Calculated properties

Q: What does MS0 give for full-Heusler Fe2MnSi?
A: The mean atomic volume is 10.5 Å^3/atom.
Experiment gives it a volume of 10.92 Å³/atom (diffraction).

Task: estimate the PET-OMat-S (machine-learned potential) result for cubic PdMnHf2 (Fm-3m).
Answer: mean atomic volume 17.0 Å^3/atom

Q: What does r2SCAN give for monoclinic Zn2HgCdS4 (Cm) ([010] axis strained uniaxially by +1.5%)?
A: The mean atomic volume is 22.6 Å^3/atom.

Q: What does vdW-DF3-opt1 give for trigonal ScK2CsP2O8 (P-3m1)?
A: The mean atomic volume is 14.4 Å^3/atom.
Experimentally, it has a volume of 14.72 Å³/atom (293 K, diffraction).

Task: estimate the r2SCAN result for monoclinic Hg2Li2TeSe (C2/m).
Answer: mean atomic volume 26.6 Å^3/atom

Q: What does HSE06 give for rhombohedral GaNb2C (R3m)?
A: The mean atomic volume is 14.2 Å^3/atom.

Task: estimate the HSE06 result for tetragonal IrTaHf2 (P4/mmm).
Answer: mean atomic volume 18.6 Å^3/atom

Q: What does HSE12s give for tetragonal HgW8 (I4/mmm)?
A: The mean atomic volume is 16.2 Å^3/atom.

Task: estimate the MACE-MPA-0 (machine-learned potential) result for monoclinic CuAgSr2Se4 (C2/m).
Answer: mean atomic volume 27.6 Å^3/atom

Q: What does PBEsol give for cubic Cu3SbS4 (P-43m)?
A: The mean atomic volume is 19.0 Å^3/atom.
Experimentally, Cu3SbS4 (I-42m) has a volume of 19.55 Å³/atom (diffraction).

Task: estimate the r2SCAN result for tetragonal AlInCu2Ag2Ti2 (P-4m2).
Answer: mean atomic volume 15.7 Å^3/atom

Task: estimate the r2SCAN result for 27R-SiC (R3m) ([0001] axis strained uniaxially by +2%).
Answer: mean atomic volume 10.5 Å^3/atom
In the lab, unstrained SiC (27-layer polytype, R3m) shows a volume of 10.34 Å³/atom (diffraction).

Task: estimate the r2SCAN result for tetragonal CuSrBaO2Se (I4/mmm) (biaxially strained by +1.5% in the (001) plane).
Answer: mean atomic volume 19.4 Å^3/atom

Q: What does PET-OMat-S (machine-learned potential) give for tetragonal ordered W0.5Mo0.5Pt (P4/mmm)?
A: The mean atomic volume is 15.5 Å^3/atom.

Q: What does LDA give for orthorhombic NiPtIrTa (Pmmm)?
A: The mean atomic volume is 13.9 Å^3/atom.

Task: estimate the PBEsol result for orthorhombic Bi2Sn2Mg (Cmc21).
Answer: mean atomic volume 28.0 Å^3/atom